First-principles data

Ge₂SiN₄ (Imma), (001) in-plane biaxial strain of -2% / SevenNet-0+D3(BJ) (machine-learned potential) / volume: 9.3 Å³ per atom
thiospinel NiCo₂S₄, +1.6% [110] uniaxial strain / PET-OMat-S (machine-learned potential) / total energy per atom referenced to zero strain: 0.937 meV atom⁻¹ / stress along the uniaxial loading direction (positive for tension): 1.859 GPa
InVO₄ (Cmmm) / MACE-MPA-0+D3(BJ) (machine-learned potential) / volume: 11.5 Å³ per atom [expt.: InVO4 (Cmcm): volume 13.53 Å³/atom (diffraction)]
Li₂NiAlO₄ (C2/m), (001) in-plane biaxial strain of +3% / DFT-PBE / magnetic moment per atom: 0.12 μB/atom
TiPt₂Se₆ (P-3m1), (0001) in-plane biaxial strain of -1.2% / PBE+D3(BJ) / density of states within about 0.2 eV of the Fermi energy: 0.265 states/eV per atom / total energy per atom referenced to zero strain: 3.146 meV atom⁻¹ / average in-plane normal stress (+ tensile, − compressive): -2.042 GPa
TiSn₂S₆ (P-3m1), (0001) in-plane biaxial strain of +2.4% / PBE+D3(BJ) / volume: 21.8 Å³ per atom
ordered In₀.₅Ga₀.₅S₀.₅Se₀.₅ (P3m1) / HSE06@PBE / calculated lowest direct bandgap: 1.439 eV
SiO2 (P6322), at 8 GPa / non-SCC DFTB (tight binding) / volume: 12.7 Å³ per atom [expt.: SiO2 (P3221) at ambient pressure: volume 12.54 Å³/atom (diffraction)]
CdBe₃SSe₃ (R3m) / GW (G₀W₀@PBEsol) / calculated lowest direct bandgap: 3.569 eV
CoPdSbAs (Pmm2), ε_biax = +2.4% in the (001) plane, all other strains zero / DFT-r2SCAN (remark: doubtful) / total energy per atom referenced to zero strain: 17.27 meV atom⁻¹
BiSbTe3, sheet / DFT-PBE / ionization energy: 5.05 eV
ordered Ga₀.₅Al₀.₅Sb (P3m1) / vdW-DF-cx (remark: doubtful: it includes the strain energy of another functional's geometry) / total-energy difference E − E_Cm: 0.79 meV atom⁻¹